- HfSn2S6 [C2/m, monoclinic]: PBE+D3(BJ) enthalpy of formation -0.88 eV per atom
- SnGe2STe2 [Cm]: PET-MAD-S 1.6 (machine-learned potential) enthalpy of formation -0.15 eV per atom
- MgCdGe2P4 [I-4]: DFT-PBEsol enthalpy of formation -0.20 eV per atom
- MgCdHgZnS4 [P3, trigonal]: DFT (LDA) (remark: doubtful: it includes the strain energy of another functional's geometry) enthalpy of formation -0.81 eV per atom
- K2Na2AsCl [Pmn2_1, orthorhombic]: DFT-PBEsol enthalpy of formation -0.82 eV per atom
- MoSSe [P-3m1]: DFT (LDA) (remark: doubtful: it includes the strain energy of another functional's geometry) enthalpy of formation -0.89 eV per atom
- BiSb3Se2Te3S [Cm, monoclinic]: PBE+D3(BJ) enthalpy of formation -0.22 eV per atom
- Sb2Se3, sheet: PET-OMAD-S (machine-learned potential) enthalpy of formation -0.21 eV per atom
- Cd3Hg3Se5Te [P3m1]: DFT (LDA) (remark: doubtful: it includes the strain energy of another functional's geometry) enthalpy of formation -0.33 eV per atom
- TiNbCN [R3m, rhombohedral]: DFT-PBE (remark: doubtful: it includes the strain energy of another functional's geometry) enthalpy of formation -1.14 eV per atom
- Hg3AsSe3SI [P63mc], sheet, 1 layer: PBE+D3(BJ) enthalpy of formation -0.10 eV per atom
- Al2TaNbO8 [Cm]: DFT-PBEsol enthalpy of formation -2.99 eV per atom
- In5GaPSbAs4 [Cm]: revPBE (remark: doubtful: it includes the strain energy of another functional's geometry) enthalpy of formation -0.23 eV per atom
- Ge2SnN4 [Pm]: vdW-DF-cx (remark: doubtful: it includes the strain energy of another functional's geometry) enthalpy of formation -0.01 eV per atom
- Sb2SeTe2 [R3m, rhombohedral]: PET-OMat-S+D3(BJ) (machine-learned potential) enthalpy of formation -0.16 eV per atom
- Hf3Ge4Si2 [C222, orthorhombic]: rev-vdW-DF2 enthalpy of formation -0.44 eV per atom
- MnIn2O4 [Fd-3m]: DFT-PBEsol (remark: not the ground state) enthalpy of formation -1.51 eV per atom
- Mg3ZnCd2S3Se3 [Cm, monoclinic]: DFT-PBEsol enthalpy of formation -0.97 eV per atom
- In2TeSe [C2/m]: rev-vdW-DF2 enthalpy of formation -0.37 eV per atom
- WGeSi [Cmcm, orthorhombic]: PW91 (remark: doubtful: it includes the strain energy of another functional's geometry) enthalpy of formation -0.04 eV per atom
- NaLiTa2O6 [R3]: r2SCAN+D3(BJ) enthalpy of formation -2.89 eV per atom
- Ga4P3N [P-43m, cubic]: DFT-PBE (remark: doubtful: it includes the strain energy of another functional's geometry) enthalpy of formation -0.24 eV per atom
- ordered Hf0.5Zr0.5O2 [Pban, orthorhombic]: DFT-PBEsol enthalpy of formation -3.55 eV per atom
- BiTeCl [P6_3mc, hexagonal]: r2SCAN+D3(BJ) enthalpy of formation -0.70 eV per atom; vs observed: formation enthalpy = -165.2 kJ/mol, or -0.5709 eV/atom (298 K, from decomposition vapour pressure data)